Computed values

crystal	space group	case	functional	E_form [eV per atom]	experiment
NaNb6Te6Se2	P-3	-	r²SCAN+rVV10	-0.70	-
AgGaSnSe4	I-4	-	r²SCAN+rVV10	-0.47	-
Pr2Mo2C3	P21/c	-	r²SCAN	-0.27	-
Hg8Cd7PdO16	C2/m	no spin	HSE06	-0.64	-
NdZn3As3	Ama2	-	r²SCAN	-0.68	-
Ca(VO)2(PO4)2	Fdd2	-	r²SCAN+U	-2.73	-
InAl4Sb5	Imm2	-	r²SCAN	-0.26	-
Ti8C3N4	C2/m	-	r²SCAN	-1.50	-
DyReB4	Pbam	-	r²SCAN	-0.66	-
IrB2	Pmmn	-	r²SCAN	-0.12	-
AgCd32Be7Te40	I-4	-	r²SCAN+rVV10	-0.47	-
Rb2HfF6	P-3m1	-	r²SCAN	-3.72	-
CoAl6Sn2	P-62m	-	PBEsol	-0.11	-
In5As3Se3	Pmm2	-	r²SCAN+rVV10	-0.49	-
pyrochlore Y2Hf2O7	Fd-3m	-	HSE06	-3.67	-
Ba24Bi15O60(AsO4)	R3m	-	r²SCAN	-1.95	-
PbHgS	P2_1/m	-	r²SCAN+rVV10	-0.30	-
Y4Mo4O11	Pbam	-	r²SCAN+U	-2.84	-
1T-TiSe2	P-3m1	-	optB86b-vdW	-1.15	-
pyrochlore Ca2Nb2O7	-	-	HSE06	-2.99	Ca2Nb2O7 (P21): formation enthalpy = -3346 kJ/mol (298.15 K)
Fe7Rh	P-6m2	-	r²SCAN	0.10	-
Ga2GeSe	I-42d	-	rev-vdW-DF2	-0.28	-
PrPdSb	P6_3/mmc	-	PBEsol	-1.07	-
MnRuAs	P-62m	-	r²SCAN	-0.39	-
ZnAl10O16	Cm	-	r²SCAN	-3.13	-
Tb2PtZn	P2_1/m	-	r²SCAN	-0.91	-
CoSi3P3	P2_1	-	r²SCAN+rVV10	-0.33	-
Sc16W15N48Te	R3	-	r²SCANh	-1.03	-
Hf16Ta8C23F	Cm	no spin	r²SCAN	-1.03	-
Ti3Al2O	P4_132	-	r²SCAN	-1.28	-
Ca2(O2)F2	C2/m	-	r²SCAN	-3.20	-
Sc2HfN	Immm	-	r²SCAN+rVV10	-1.04	-